DFT results

SOGGA11 predicts that a Bi atom occupying a Zn lattice site (site 2 of 3) in monoclinic zinc molybdenum oxide Zn₃Mo₂O₉ (space group #11) (1 in 6) has a calculated widest DOS gap near the Fermi level EF of 2.315 eV and a calculated energy separation between the highest filled and lowest empty states of 0.292 eV.
PBE0 predicts that a S atom occupying an O lattice site in rhombohedral calcium iridium oxide Ca₄IrO₆ (space group #167) (1 in 24) (remark: doubtful) has a calculated widest DOS gap near the Fermi level EF of 2.022 eV.
HSE predicts that a Mg atom occupying a Cu lattice site (6-fold site) in tetragonal copper iron selenide CuFeSe₂ (space group #111) (1 in 8) (remark: doubtful: a hybrid seldom loses a moment, so this one has probably kept a false state from its start) has a calculated widest DOS gap near the Fermi level EF of 1.191 eV, a calculated energy separation between the highest filled and lowest empty states of 0.000 eV, a total spin moment per cell of 0.000 μB and a largest local spin magnetic moment μ_spin of 3.635 μB.
HSE gives neutral Al on the Sc site (site 1 of 3) in orthorhombic ordered Sc₀.₅In₀.₃₇₅Al₀.₁₂₅N (space group #25) (32-atom cell) a calculated widest DOS gap near the Fermi level EF of 1.631 eV and a calculated energy separation between the highest filled and lowest empty states of 1.631 eV.
HSEsol predicts that a neutral missing O atom (site 5 of 8) in monoclinic Ti₃SiO₈ (space group #8) (36-atom cell) has a calculated widest DOS gap near the Fermi level EF of 2.467 eV and a calculated energy separation between the highest filled and lowest empty states of 1.919 eV.
r²SCAN gives rhombohedral ordered Mg₁.₅Zn₀.₅GeO₄ (space group #166) a calculated widest DOS gap near the Fermi level EF of 3.093 eV and a calculated energy separation between the highest filled and lowest empty states of 3.093 eV.
GGA-PBEsol predicts that an I atom occupying a S lattice site (site 3 of 4) in a sheet of tungsten rhenium sulfide WReS₄ (1 in 24) (remark: doubtful: a missing or small moment may come from starting with too little spin, or none) has a calculated widest DOS gap near the Fermi level EF of 0.599 eV and a calculated energy separation between the highest filled and lowest empty states of 0.000 eV.
r²SCAN gives rhombohedral gallium aluminum nitride Ga₅Al₂N₇ (space group #160) a calculated widest DOS gap near the Fermi level EF of 2.677 eV and a calculated energy separation between the highest filled and lowest empty states of 2.677 eV.
r²SCAN+rVV10 predicts that In substituting for Pb in K2H6PbO6 (space group R-3) (1 in 4) has a calculated widest DOS gap near the Fermi level EF of 2.757 eV and a calculated energy separation between the highest filled and lowest empty states of 0.000 eV.
Experiment gives undoped Li2CO3 (C2/c) an optical gap of 7.5 eV (roughly, between 7.1 and 7.6 eV by the onset's assumed shape, at 295 K, by reflection electron energy loss spectroscopy). HSE predicts that Mg substituting for Li in Li2CO3 (space group P63/mcm) (1 in 12) has a calculated widest DOS gap near the Fermi level EF of 5.429 eV and a calculated energy separation between the highest filled and lowest empty states of 0.000 eV.
CAM-B3LYP predicts that a Mn atom occupying a Cu lattice site in cubic copper tin tungsten selenide Cu₆SnWSe₈ (space group #216) (1 in 24) (remark: doubtful) has a calculated widest DOS gap near the Fermi level EF of 3.522 eV and a calculated energy separation between the highest filled and lowest empty states of 3.522 eV.
revPBE0 gives rhombohedral Zr₆CI₁₂ (space group #148) (remark: doubtful) a calculated widest DOS gap near the Fermi level EF of 1.416 eV.
HSEsol predicts that rhombohedral Ga₃Al₄P₆As (space group #160) has a calculated widest DOS gap near the Fermi level EF of 1.724 eV and a calculated energy separation between the highest filled and lowest empty states of 1.724 eV.
optPBE-vdW predicts that tetragonal Ca₄AsBiO (space group #107) has a calculated widest DOS gap near the Fermi level EF of 1.134 eV and a calculated energy separation between the highest filled and lowest empty states of 1.134 eV.
SCAN+rVV10 gives a Na atom occupying a Mg lattice site in triclinic magnesium lead selenide Mg₂Pb₅Se₇ (space group #2) (1 in 4) a calculated widest DOS gap near the Fermi level EF of 0.952 eV and a calculated energy separation between the highest filled and lowest empty states of 0.000 eV.
TASK predicts that a Cd atom occupying a Na lattice site (site 2 of 2) in rhombohedral sodium lithium scandium chloride Na₂LiScCl₆ (space group #146) (1 in 6) has a calculated widest DOS gap near the Fermi level EF of 3.594 eV and a calculated energy separation between the highest filled and lowest empty states of 1.413 eV.